Calculated properties

The neutral point defect In_Ga (next to 2 As and 2 Sb) in Ga2In5AsSb6 in P1, triclinic (28-atom cell) was studied in hybrid DFT (HSE06), where its calculated widest gap near the Fermi level equals 0.235 eV and its calculated gap between filled and empty levels equals 0.235 eV.
Within hybrid DFT (HSE06), the point defect Ni_Co (3-fold site) in Co2Rb5O4 in P-1, triclinic (1 in 8) (remark: doubtful) is found to have a calculated widest gap near the Fermi level of 2.032 eV.
GeSi7 in Pmma, orthorhombic was studied in GW (G₀W₀@PBE), where its calculated widest gap near the Fermi level equals 0.938 eV and its calculated gap between filled and empty levels equals 0.938 eV.
Within hybrid DFT (HSE06), the neutral point defect Ti_Ni in NiTiBaP2 in I-4m2, tetragonal (25-atom cell) is found to have a calculated widest gap near the Fermi level of 0.201 eV and a calculated gap between filled and empty levels of 0.000 eV.
Within hybrid DFT (HSE06), HfMnF6 in Fm-3m, cubic is found to have a calculated widest gap near the Fermi level of 5.824 eV, a calculated gap between filled and empty levels of 5.824 eV and a largest spin moment on one atom of 4.477 μB.
The point defect Se_Cl in MgO8Cl2 in P2_1/c, monoclinic (1 in 8) was studied in DFT-PBEsol (remark: doubtful: the cell isn't fully relaxed), where its calculated widest gap near the Fermi level equals 4.299 eV and its calculated gap between filled and empty levels equals 0.269 eV.
Within SCAN+rVV10, Rb2NaRhBr6 in P-3m1 is found to have a calculated widest gap near the Fermi level of 2.001 eV and a calculated gap between filled and empty levels of 2.001 eV.
PbCd2Hg2Se5 in P1 was studied in EV93, where its calculated widest gap near the Fermi level equals 1.113 eV and its calculated gap between filled and empty levels equals 1.113 eV.
Within hybrid DFT (HSE06), the point defect Se_S in Zn2BeSTe2 in P6_3mc, hexagonal (1 in 8) is found to have a calculated widest gap near the Fermi level of 1.544 eV and a calculated gap between filled and empty levels of 1.544 eV.
Within DD-RSH-CAM, the point defect Cr_Ge in Ga2Ge2O7 in P2_1/c, monoclinic (1 in 8) is found to have a calculated widest gap near the Fermi level of 6.448 eV, a calculated gap between filled and empty levels of 6.448 eV, a net spin moment of the cell of 2 μB and a largest spin moment on one atom of 1.697 μB.
Within hybrid DFT (HSE06), the neutral point defect V_Se (site 4 of 5) in Zn6MgSe5Te2 in R3m, rhombohedral (42-atom cell) is found to have a calculated widest gap near the Fermi level of 1.393 eV and a calculated gap between filled and empty levels of 1.393 eV.
Ga7InP5As3 in Cm, monoclinic was studied in hybrid DFT (HSE06), where its calculated widest gap near the Fermi level equals 1.911 eV and its calculated gap between filled and empty levels equals 1.911 eV.
HfAsO4F in C2/m, monoclinic was studied in M06-SX, where its calculated widest gap near the Fermi level equals 7.461 eV and its calculated gap between filled and empty levels equals 7.461 eV.
Within DFT-PBEsol, the point defect Te_Sb (10-fold site) in AuKRbSb in Amm2, orthorhombic (1 in 8) is found to have a calculated widest gap near the Fermi level of 0.600 eV and a calculated gap between filled and empty levels of 0.000 eV.
The neutral point defect S_Se (site 2 of 2) in Pb7S3Se4 in C2/m, monoclinic (42-atom cell) was studied in DFT (LDA), where its calculated widest gap near the Fermi level equals 0.261 eV and its calculated gap between filled and empty levels equals 0.261 eV.
Ba2Bi2S5 in C2/m was studied in DD-r2SCANH+SOC, where its calculated widest gap near the Fermi level equals 1.613 eV and its calculated gap between filled and empty levels equals 1.613 eV.
Within LAK, zinc diarsenide (ZnAs2) in I4_122, tetragonal is found to have a calculated widest gap near the Fermi level of 1.028 eV and a calculated gap between filled and empty levels of 1.028 eV. In the lab, ZnAs2 (P21/c) shows a band gap of 0.9 eV (298 K).
Zn2Hg2CdSe5 in F222, orthorhombic was studied in hybrid DFT (HSE06), where its calculated widest gap near the Fermi level equals 0.943 eV and its calculated gap between filled and empty levels equals 0.943 eV.
Within HSE06+D3(BJ), the neutral point defect Se_i in ScSbSe2Te in P1, triclinic (40-atom cell) is found to have a calculated widest gap near the Fermi level of 1.234 eV and a calculated gap between filled and empty levels of 1.234 eV.
Within hybrid DFT (HSE06), the neutral point defect V_O (site 2 of 4) in TiLi2Cs2O4 in P-1, triclinic (36-atom cell) is found to have a calculated widest gap near the Fermi level of 3.575 eV and a calculated gap between filled and empty levels of 1.960 eV.
Within AK13, the neutral point defect As_Al (site 5 of 5) in Al5InAs5Sb in Pm, monoclinic (24-atom cell) is found to have a calculated widest gap near the Fermi level of 0.886 eV and a calculated gap between filled and empty levels of 0.886 eV.
BaGaTaO5 in C2/c was studied in HISS, where its calculated widest gap near the Fermi level equals 5.875 eV and its calculated gap between filled and empty levels equals 5.875 eV.
The point defect Mo_Si (site 1 of 3) in barium disilicide (BaSi2) in Pnma, orthorhombic (1 in 16) was studied in hybrid DFT (HSE06) (remark: doubtful), where its calculated widest gap near the Fermi level equals 0.434 eV, its calculated gap between filled and empty levels equals 0.434 eV and its net spin moment of the cell equals 2 μB. In the lab, undoped BaSi2 (Pnma) shows a band gap of 1.3 eV.
Within r2SCAN+rVV10, the point defect Al_V in alpha-vanadium pentoxide in Pmmn, orthorhombic (1 in 8) is found to have a calculated widest gap near the Fermi level of 1.260 eV and a calculated gap between filled and empty levels of 1.260 eV. Experimentally, undoped V2O5 (Pmmn) has an optical gap of 2.31 eV (powder, diffuse reflectance).